| crystal | space group | case | functional | remark | result | measured |
|---|---|---|---|---|---|---|
| LiK5SbAs | R3m | - | DD-r²SCANH | - | calculated band gap Eg 1.47 eV | - |
| Mo2As3 | C2/m | +2% uniaxial strain along [001] | GGA-PBEsol | - | calculated band gap Eg 0.00 eV | - |
| AgRh2Ge | Fm-3m | - | GGA-PBEsol | - | elastic tensor component C44 16.66 GPa; Poisson's ratio (Voigt–Reuss–Hill average) 0.444; longitudinal acoustic velocity (polycrystalline average) 4.632 km s⁻¹; polycrystalline shear wave velocity 1.472 km s⁻¹; ΘD (elastic) 205.2 K | - |
| SnSrF6 | R-3m | - | r²SCAN | - | volume per atom 13.7 Å^3/atom | - |
| Ga5Al3Ca2 | Amm2 | +1% biaxial strain in the (010) plane | r²SCAN | - | a 6.234 Å; b lattice parameter 6.124 Å; lattice parameter c 10.84 Å; density 4.091 g/cc; average nearest-neighbor distance ⟨dNN⟩ 2.718 Å; min. Ga–1NN distance 2.503 Å | - |
| Ti2Ta2CoAl7 | Imm2 | - | GGA-PBEsol | - | largest Co–ligand distance in the first coordination shell 2.768 Å | - |
| CuAu-ordered GaInSb2 | P-4m2 | - | GGA-PBEsol | - | incompressibility 47 GPa | - |
| FeNbO3 | R-3c | - | PET-OMat-S (machine-learned potential) | - | minimum optical phonon frequency ω_min at the Γ point (imaginary modes negative) -87.46 cm^-1 | - |
| Pd14PtFe | Amm2 | - | PET-OMat-S (machine-learned potential) | - | Voigt–Reuss–Hill shear modulus 43.89 GPa; isotropic Young's modulus in the Voigt–Reuss–Hill (VRH) scheme 119.9 GPa; Poisson's ratio (Voigt–Reuss–Hill average) 0.366; longitudinal acoustic velocity (polycrystalline average) 4.171 km s⁻¹; polycrystalline shear wave velocity 1.919 km s⁻¹; ΘD (elastic) 260.1 K | - |
| Mo2PbSrO8 | I-4 | - | HSE | - | density 5.679 g/cc; average nearest-neighbor distance ⟨dNN⟩ 1.906 Å; a 5.449 Å; lattice parameter c 12.11 Å; avg. NN distance at the Sr site (8 neighbors) 2.624 Å | - |
| Ti2VNbO8 | C222 | on the lattice of NbWTi2O8 | GGA-PBEsol | - | magnetic moment 0.15 Bohr magnetons per atom | - |
| VLuO3 perovskite | - | - | r²SCAN | - | maximum local spin moment 1.843 μB | ordered moment = 1.2 μB (single crystal, for V, single-crystal neutron diffraction and spherical neutron polarimetry) |
| Co2Ir3 | Cmmm | - | HSE | - | calculated band gap Eg 0.00 eV | - |
| CaZnIn | C2/m | - | r²SCAN | - | volume per atom 23.8 Å^3/atom | - |
| Ni7PtCuFe3 | Pmmm | - | r²SCAN | - | incompressibility 208 GPa | - |
| Ir8W | I4/mmm | - | PET-OMat-S (machine-learned potential) | - | volume per atom 14.7 Å^3/atom | - |
| ZrLaNO2 | Imma | - | r²SCAN | - | volume per atom 14.1 Å^3/atom | - |
| C10H10AuN2Se8 | P-1 | - | r²SCAN+D3(BJ) | doubtful: the gap is so narrow that the bands may be crossed or inverted | calculated band gap Eg 0.12 eV | - |
| Ni2MoW | P4/mmm | - | GGA-PBEsol | - | incompressibility 271 GPa | - |
| FeHfCa2O6 | Fm-3m | - | rMS-RPBEl | - | magnetic moment 0.20 Bohr magnetons per atom | - |
| wurtzite MgTe | P63mc | +3.6% shear strain between [1-100] and [11-20] | WC | - | calculated band gap Eg 2.29 eV | unstrained MgTe (β, wurtzite, P63mc): band gap = 3.49 eV (direct) |
| Ga5CuRu4 | P4/mmm | - | HISS | - | D(E) averaged from about 0.2 eV below to about 0.2 eV above EF 0.279 states/eV per atom | - |
| NbLuSr2O6 | C2/m | on the lattice of Sr2LaNbO6 | HSE | - | average nearest-neighbor distance ⟨dNN⟩ 2.176 Å; avg. NN distance at the Lu site (6 neighbors) 2.275 Å | - |
| SnMgC2N4 | R-3m | - | r²SCAN | - | ΘD (elastic) 336.4 K | - |
| BiSbSe3 | - | sheet | r²SCAN+rVV10 | - | effective mass of electrons 0.13 mₑ | - |
| Ti8C2N3 | C2/m | at 12 GPa | v2-sregTM | - | D(E) averaged from about 0.4 eV below to about 0.4 eV above EF 0.487 states/eV per atom | - |
| SrO | P63/mmc | +1% biaxial strain in the (11-20) plane | DFT-LDA | - | volume per atom 16.3 Å^3/atom | unstrained SrO (Fm-3m): volume = 17.01 Å³/atom (diffraction) |
| Bi3Au3Te5Se | Cm | - | GGA-PBEsol | - | minimum optical phonon frequency ω_min at the Γ point (imaginary modes negative) 16.89 cm^-1 | - |
| TaV2Nb2Si10 | I4/mmm | at 5 GPa | DFT-LDA | - | calculated band gap Eg 0.00 eV | - |
| Cd3Hg2Se4Te | Imm2 | - | MACE-MPA-0 (machine-learned potential) | - | minimum optical phonon frequency ω_min at the Γ point (imaginary modes negative) 20.10 cm^-1 | - |
| CoPd3GeSi3 | Pm | - | PET-OMat-S (machine-learned potential) | - | incompressibility 146 GPa | - |
| fluorite ZrO2 | - | - | PET-OMat-S (machine-learned potential) | - | incompressibility 236 GPa | ZrO2 (cubic, Fm-3m): bulk modulus = 239 GPa (film, nanostructure, nanocrystalline, 5-10 nm grains, stabilizer-free, derived from indentation, nanoindentation) |